Compound	Space group	Case	measured	Theory	Remark	Calculated band gap [eV]
Cd₄SSeTe₂	Pm	uniaxial strain ∥ [010]: +1%, transverse dimensions constant	-	DFT (PBE)	doubtful: the gap is so narrow that the bands may be crossed or inverted	0.1
In5Al2N7	C2	-	-	PBE0@PBE	-	2.1
PbO	Pmn21	+0.75% biaxial strain in the (010) plane	unstrained PbO (α, P4/nmm): band gap 1.96 eV (direct)	r²SCAN+rVV10	-	2.0
fcc Ca	Fm3̄m	-2% uniaxial strain parallel to [001]	unstrained Ca (Fm-3m): band gap 0 eV (a metal, no gap)	RPBE	-	0.0
CoNi	P6₃/mmc	-	-	DFT-LDA	-	0.0
Cd₄ZnTe₅	Imm2	biaxial ε_∥ = -3%, (001) plane	Cd0.8Zn0.2Te (alloy, F-43m): optical gap 1.57 eV (300 K, transmission cut-on energy, optical transmission)	r2SCAN meta-GGA	-	1.2
Ti₃ZrO₈	Pmm2	-	-	HSEsol	-	4.3
AlInGa₂O₆	P3̄m1	+1.5% (101̄0) biaxial strain, out-of-plane dimension fixed	-	HSE06@PBE	-	3.3
Sr₂TiSnO₆	Fm3̄m	external pressure of 3 GPa	-	HSE06 hybrid DFT	-	4.8
8H-SiC	P63mc	+0.8% uniaxial strain along [1-100]	unstrained SiC (8H, P63mc): band gap 2.86 eV (indirect, exciton gap)	DFT (PBE)	-	1.7
ThSbTe	P4/nmm	biaxial ε_∥ = +1%, (001) plane	-	DFT-LDA	-	0.0
YScB2N4	Cm	-	-	DFT (PBE)	-	0.7
In₂PSb	P3m1	P3m1-ordered, unlike-pair fraction 38%	-	r2SCAN meta-GGA	-	0.0
Pd₅Hg	P3m1	+1% (112̄0) biaxial strain, out-of-plane dimension fixed	-	DFT (PBE)	-	0.0
AlB₅N₄As₂	P3m1	-	-	r²SCAN+rVV10	-	0.0
Te	Pm3̄m	biaxial ε_∥ = +1.5%, (110) plane	unstrained Te (hexagonal, P3121): band gap 0.33 eV	DFT (PBE)	-	0.0
ZrSiC2	P63mc	on the lattice of TiSiC2	-	WC	-	0.4
IrCo₂	C2/c	-	-	DFT (PBEsol)	-	0.0
Si2SeCTe5	P3m1	-	-	rVV10	-	0.0
HfWO5	Pmc21	-	-	HSEsol	-	3.4
AlBN₂	Pmm2	-	-	r2SCAN meta-GGA	-	3.2
Ta2O5	Cmmm	started as P2/m	Ta2O5 (phase not stated): band gap 4.2 eV (300 K)	DFT (PBE)	-	2.2
cubic BaTiO3	Pm-3m	+1% biaxial strain in the (001) plane	unstrained BaTiO3 (Pm-3m): band gap 3.41 eV (thermal gap from high-temperature equilibrium conductivity (above 600 C), conductivity minimum vs PO2)	DFT (PBEsol)	-	1.6
VMo3N2	C2/m	-	-	DFT-LDA	-	0.0